Simulation summary

CrCo₅ intermetallic (No. 189) by SevenNet-l3i5 (machine-learned potential) (remark: without LO-TO splitting) -> highest Γ-point phonon frequency 308 cm^-1
Rh₂PdZn₃ intermetallic (No. 123), under an applied pressure of 4 GPa by PET-OMAD-S (machine-learned potential) (remark: without LO-TO splitting) -> highest Γ-point phonon frequency 237 cm^-1
barium monoxide (BaO) (No. 176) by PBEsol (remark: without LO-TO splitting) -> highest Γ-point phonon frequency 402 cm^-1 [experimental value: BaO (Fm-3m): highest zone-centre phonon 146 cm⁻¹ (infrared TO mode)]
gadolinium orthoniobate (GdNbO₄) (No. 141) by PBEsol (remark: without LO-TO splitting) -> highest Γ-point phonon frequency 886 cm^-1
BaSe (P63/mmc) by r²SCAN (remark: without LO-TO splitting) -> highest Γ-point phonon frequency 153 cm^-1 [experimental value: BaSe (Fm-3m): highest zone-centre phonon 100 cm⁻¹ (infrared reflection TO mode)]
Nb3Ru4Cu (I4/mmm) by SevenNet-l3i5 (machine-learned potential) (remark: without LO-TO splitting) -> highest Γ-point phonon frequency 213 cm^-1
Zn₄Cu₄As₃P (No. 107) by PBEsol (remark: without LO-TO splitting) -> highest Γ-point phonon frequency 306 cm^-1
MnFe₂Pb₃ intermetallic (No. 65) by HSE06 (remark: without LO-TO splitting) -> highest Γ-point phonon frequency 217 cm^-1
copper trifluoride (CuF₃) (No. 182) by GAM (remark: without LO-TO splitting) -> highest Γ-point phonon frequency 462 cm^-1
HfVS₂Se₂ (No. 12) by rVV10 (remark: without LO-TO splitting) -> highest Γ-point phonon frequency 320 cm^-1
Mn₅As (manganese arsenide) (No. 65), lattice fixed to that of Co₅As by r²SCAN (remark: doubtful; without LO-TO splitting) -> highest Γ-point phonon frequency 337 cm^-1
PtCuAl intermetallic (No. 164) by HSE06 (remark: without LO-TO splitting) -> highest Γ-point phonon frequency 302 cm^-1
Sc₂AlN₃ (scandium aluminum nitride) (No. 139), under uniaxial strain of +0.75% in the [001] direction by PET-MAD-S 1.6 (machine-learned potential) (remark: without LO-TO splitting) -> highest Γ-point phonon frequency 718 cm^-1
Fe₅NiGa₂ intermetallic (No. 139), biaxially strained by -2% in the (100) plane by CHGNet 0.3.0 (machine-learned potential) (remark: without LO-TO splitting) -> highest Γ-point phonon frequency 224 cm^-1
K₂SrCd₂S₄ (potassium strontium cadmium sulfide) (No. 12) by MACE-MPA-0 (machine-learned potential) (remark: without LO-TO splitting) -> highest Γ-point phonon frequency 273 cm^-1
B₅P₂AsBi₂ (No. 5), under an applied pressure of 20 GPa by r²SCAN (remark: without LO-TO splitting) -> highest Γ-point phonon frequency 869 cm^-1
ilmenite-type calcium tin oxide by PET-OMAD-S (machine-learned potential) (remark: without LO-TO splitting) -> highest Γ-point phonon frequency 594 cm^-1
YScO₄ (yttrium scandium oxide) (No. 8), under an applied pressure of 9 GPa by PET-OMAD-S (machine-learned potential) (remark: without LO-TO splitting) -> highest Γ-point phonon frequency 929 cm^-1
copper zinc tin sulfide (Cu₂ZnSnS₄) (No. 82), +3% strain along the [001] axis, no transverse cell relaxation by HSE12s (remark: without LO-TO splitting) -> highest Γ-point phonon frequency 350 cm^-1 [experimental value: unstrained Cu2ZnSnS4 (I-4): highest zone-centre phonon 352 cm⁻¹ (single crystal, polarised Raman scattering)]
Mn2RuC6N6 (P-31m) by MACE-MPA-0 (machine-learned potential) (remark: not the ground state; without LO-TO splitting) -> highest Γ-point phonon frequency 2115 cm^-1
Fe₂Co intermetallic (No. 164), biaxially strained by +3% in the (0001) plane by PBEsol (remark: without LO-TO splitting) -> highest Γ-point phonon frequency 295 cm^-1
MgHg6Te7 (R3m), -1.6% uniaxial strain along [0001] by PBEsol (remark: without LO-TO splitting) -> highest Γ-point phonon frequency 256 cm^-1
hcp Fe (P63/mmc), +1.5% shear strain between [0001] and [1-100] by PBEsol (remark: without LO-TO splitting) -> highest Γ-point phonon frequency 342 cm^-1
Ni2AgIn (P4/mmm) by PBEsol (remark: without LO-TO splitting) -> highest Γ-point phonon frequency 232 cm^-1
AgCu₂Br₄ (silver copper bromide) (No. 82) by GFN1-xTB (tight binding) (remark: without LO-TO splitting) -> highest Γ-point phonon frequency 201 cm^-1
potassium cesium antimonide (CsK₂Sb) (No. 225) by PET-OMAD-S (machine-learned potential) (remark: without LO-TO splitting) -> highest Γ-point phonon frequency 110 cm^-1
InGaSeTe (P3m1), -1.5% biaxial strain in the (0001) plane by HSE06+D3 (remark: without LO-TO splitting) -> highest Γ-point phonon frequency 264 cm^-1
palladium(IV) fluoride (PdF₄) (No. 43) by r²SCAN (remark: without LO-TO splitting) -> highest Γ-point phonon frequency 669 cm^-1
NiGa₂Se₄ (nickel gallium selenide) (No. 111) by PBEsol (remark: without LO-TO splitting) -> highest Γ-point phonon frequency 262 cm^-1
Y₃InO (yttrium indium oxide) (No. 221) by SG4 (remark: without LO-TO splitting) -> highest Γ-point phonon frequency 403 cm^-1
Au₅Al intermetallic (No. 65) by MACE-MPA-0 (machine-learned potential) (remark: without LO-TO splitting) -> highest Γ-point phonon frequency 170 cm^-1
Ba₂Ca₂O₂SeTe (No. 156) by SevenNet-0 (machine-learned potential) (remark: without LO-TO splitting) -> highest Γ-point phonon frequency 542 cm^-1